Experiment gives WCl6 (R-3) a volume of 25.50 Å³/atom (diffraction). With MS2, we obtain for α-WCl6 a volume of 29.4 Å³ per atom.
Measurements on K2SO4 (Pnma) find a volume of 15.17 Å³/atom (15 K, diffraction). With LDA, we obtain for arcanite (K2SO4) a volume of 14.2 Å³ per atom.
As measured, Mg2Cu (Fddd) has a volume of 18.22 Å³/atom (diffraction). Calculations on Mg2Cu (Fddd) with HSE06+D3 yield a volume of 16.9 Å³ per atom.
Measurements on KCuF3 (I4/mcm) find a volume of 13.48 Å³/atom (diffraction). Calculations on type-a KCuF3 with vdW-DF-cx yield a volume of 13.0 Å³ per atom.
Experimentally, Th2Se5 (Pbcn) has a volume of 24.07 Å³/atom (diffraction). With r²SCAN-L, we obtain for Th2Se5 (Pbcn) a volume of 24.8 Å³ per atom.
In the lab, CaMn2O4 (Pbcm) shows a volume of 10.84 Å³/atom (280 K, diffraction). With revPBE, we obtain for CaMn2O4 marokite a volume of 11.8 Å³ per atom.
Experiment gives Ba2GdInSe5 (Cmc21) a volume of 29.57 Å³/atom (153 K, diffraction). Calculations on Ba2GdInSe5 (Cmc21) with PBE+D3 yield a volume of 29.4 Å³ per atom.
When BiCdO2Cl (P21/m) is measured, the volume is 18.65 Å³/atom (293 K, diffraction). Calculations on BiCdO2Cl (P21/m) with HSE06 yield a volume of 19.6 Å³ per atom.
Experiment gives Cr3Ir (Pm-3n) a volume of 12.85 Å³/atom (diffraction). With GGA-PBE, we obtain for Cr3Ir (Pm-3n) a volume of 12.7 Å³ per atom.
In the lab, AsI3 (R-3) shows a volume of 40.19 Å³/atom (diffraction). Calculations on AsI3 (R-3) with MS2 yield a volume of 41.6 Å³ per atom.
In experiments on LaGaO3 (Pnma), the volume is 11.74 Å³/atom (diffraction). With rev-vdW-DF2, we obtain for orthorhombic LaGaO3 (Pnma) a volume of 12.0 Å³ per atom.
In the lab, CsH2PO4 (P21/m) shows a volume of 14.67 Å³/atom (diffraction). With B3LYP, we obtain for CsH2PO4 (P21/m) a volume of 15.6 Å³ per atom.
Measurements on BaZrO3 (Pm-3m) find a volume of 14.73 Å³/atom (diffraction). Calculations on cubic BaZrO3 with HSE06 yield a volume of 14.7 Å³ per atom.
In experiments on ReSi (P213), the volume is 13.61 Å³/atom (diffraction). With vdW-DF-cx, we obtain for FeSi-type ReSi a volume of 13.6 Å³ per atom.
Experimentally, LaVI5O16 (P21/c) has a volume of 15.52 Å³/atom (293 K, diffraction). With PBE0, we obtain for LaVI5O16 (P21/c) a volume of 15.7 Å³ per atom.
In the lab, KO2 (I4/mmm) shows a volume of 18.16 Å³/atom (diffraction). With PBE0, we obtain for tetragonal KO2 a volume of 17.7 Å³ per atom.